Q: What does DFT-r2SCAN give for MoSeTe in P6₃mc?
A: The computed E_g is 0.82 eV.

Task: estimate the DFT-PBE result for the (010) facet of ordered Zr₀.₅Ti₀.₅S₂ in P2₁/m (3.7 Å thick film).
Answer: computed E_g 1.43 eV

Q: What does DFT-PBEsol give for the (010) facet of WMo₂ in Fmmm (8.9 Å thick film)?
A: The surface energy per unit area is 3.26 J m⁻².

Task: estimate the PET-OMat-S (machine-learned potential) result for CaMgWMoO₈ in I-4.
Answer: frequency of the highest optical mode at Γ in the computed cell 845.5 1/cm

Q: What does DFT-PBE give for the (100) facet of θ-Al₂Cu in I4/mcm (12.2 Å thick film)?
A: The surface energy per unit area is 1.33 J m⁻².

Q: What does DFT-r2SCAN give for TiTaO₄ in I4₁md?
A: The formation energy per atom is -3.15 eV/atom.

Q: What does DFT-PBEsol give for the (11-20) facet of Cd₂AsCl in P3m1 (4.4 Å thick film)?
A: The electron affinity (EA) is 3.83 eV.

Q: What does DFT-r2SCAN give for a neutral selenium interstitial in 2H-tungsten(IV) selenide (in-plane strain: +0.5% biaxial, plane: (0001), cell size: 24 atoms, μ_W at the W-rich limit) (remark: doubtful: it includes the strain energy of another functional's geometry)?
A: The defect formation energy is 5.38 eV.

Task: estimate the PBE0@PBE result for an atomically thin sheet of SnBiSbS₄ in R3m (1-layer slab).
Answer: computed E_g 1.59 eV

In the lab, BaSnO3 (Pm-3m) shows a volume of 13.87 Å³/atom (diffraction).
Task: estimate the DFT (LDA) result for cubic barium metastannate.
Answer: cell volume per atom 13.6 Å³ per atom

Q: What does MACE-MPA-0+D3(BJ) (machine-learned potential) give for bismuth(I) bromide (BiBr) in C2/m?
A: The cell volume per atom is 35.6 Å³ per atom.

Q: What does PW91 give for ordered LiMg₀.₅Cd₀.₅ in Fm-3m?
A: The density of electronic states g(E) within roughly 0.2 eV on either side of the Fermi level is 0.366 states/eV per atom and the ⟨v_F⟩ is 9.664 10⁵ m/s.

Q: What does PET-OMAD-S (machine-learned potential) give for a neutral silicon-on-ruthenium antisite in CsCl-type SiRu in Pm-3m (Si-rich limit, 32-atom supercell)?
A: The defect formation energy is 1.94 eV.

Q: What does DFT-PBE give for the (11-20) surface of PbCdTe2 in R-3m (4.5 Å film)?
A: The ⟨d_NN⟩ is 2.860 Å, the height difference between the highest and lowest nuclei in the film is 2.485 Å and the closest atom–atom distance is 2.811 Å.

Task: estimate the DFT-PBEsol result for a palladium-for-gold substitution in Ti₆IrAu in Pm-3 (substitution level 1/4).
Answer: substitutional energy 0.13 eV

Task: estimate the GFN1-xTB (tight binding) result for a chlorine-for-selenium substitution (next to 3 W) in NbWSe₄ in P-6m2 (6.25% Cl substitution).
Answer: density of electronic states g(E) within roughly 0.4 eV on either side of the Fermi level 0.448 states/eV per atom

Q: What does DFT-PBE give for a fluorine-for-oxygen substitution (next to 2 Zr) in ordered Hf₀.₅Zr₀.₅O₂ in P-4m2 (substitution level 1/16)?
A: The substitutional energy is 1.80 eV.

Task: estimate the DFT-PBEsol result for the (010) surface of Sc4AlInN6 in Cmmm (6.7 Å film).
Answer: electron affinity (EA) 2.86 eV

Task: estimate the DFT-PBEsol result for ordered Ta₀.₅Nb₀.₅C in R-3m.
Answer: density of electronic states g(E) within roughly 0.4 eV on either side of the Fermi level 0.337 states/eV per atom

Task: estimate the DFT-PBEsol result for the (101) facet of dicobalt boride (Co₂B) in I4/mcm (7.9 Å thick film).
Answer: E_vac − E_F 4.83 eV

Q: What does DFT (LDA) give for a neutral vacancy on the nitrogen sublattice (site 3 of 8) in GeSi₂N₄ in Pm (periodic cell with 28 atoms)?
A: The computed largest spacing between adjacent energy levels near the Fermi level is 1.217 eV and the computed energy of the lowest unoccupied state relative to the highest occupied state is 0.000 eV.

Q: What does DFT-r2SCAN give for an atomically thin sheet of ordered FeS₀.₅Se₀.₅ in P4mm (N = 3 layers) (remark: doubtful)?
A: The density of electronic states g(E) within roughly 0.2 eV on either side of the Fermi level is 0.570 states/eV per atom.

Q: What does DFT-PBE give for a (100) slab of Au₅Ag (~14 Å thick ({111} of the parent cubic lattice), outermost Au replaced by Pd)?
A: The E_vac − E_F is 5.18 eV.

Task: estimate the DFT-PBE result for the (010) facet of ordered Pt₂Ge₀.₅Si₀.₅ in C2/m (4.0 Å thick film).
Answer: E_vac − E_F 5.23 eV

Task: estimate the DFT (LDA) result for the (100) facet of AuSn₂ in Pbca (3.5 Å thick film) (remark: doubtful: it includes the strain energy of another functional's geometry).
Answer: surface energy per unit area 0.80 J m⁻²

Task: estimate the DFT (LDA) result for a neutral vacancy on the platinum sublattice in PtCuAl₃ in P3m1 (biaxially strained by +2% in the (0001) plane, cell of 45 atoms) (remark: doubtful).
Answer: density of electronic states g(E) within roughly 0.4 eV on either side of the Fermi level 0.227 states/eV per atom

Task: estimate the DFT-PBEsol result for a nitrogen-for-oxygen substitution in reidite (zirconium(IV) silicate) in I4₁/a (3.12% N substitution).
Answer: net spin magnetisation per cell 1 Bohr magnetons and largest atomic spin magnetic moment 0.478 Bohr magnetons

Q: What does DFT-PBE give for the (11-20) facet of ordered Mg₀.₅Zn₀.₅Se in P3m1 (6.2 Å thick film)?
A: The surface energy per unit area is 0.35 J m⁻².

Task: estimate the SevenNet-0 (machine-learned potential) result for LiPd₂AsO₄ in P4/nmm.
Answer: elastic constant C11 58.05 GPa, elastic constant C12 60.69 GPa, elastic constant C13 31.91 GPa, elastic constant C33 50.53 GPa, elastic constant C44 13.66 GPa and frequency of the highest optical mode at Γ in the computed cell 523.8 1/cm

Task: estimate the DFT-r2SCAN result for an atomically thin sheet of HfSn₂Te₄SSe.
Answer: density of electronic states g(E) within roughly 0.4 eV on either side of the Fermi level 0.252 states/eV per atom

Q: What does vdW-DF-cx give for the (11-20) facet of ordered Ta₀.₅Nb₀.₅N in P-6m2 (7.3 Å thick film)?
A: The E_vac − E_F is 3.95 eV.

Q: What does HSE06@PBE give for a (11-20) slab of ordered In₀.₅Ga₀.₅N (slab thickness of about 8 Å, surface indexed in the ordered cell)?
A: The ionization potential is 6.07 eV.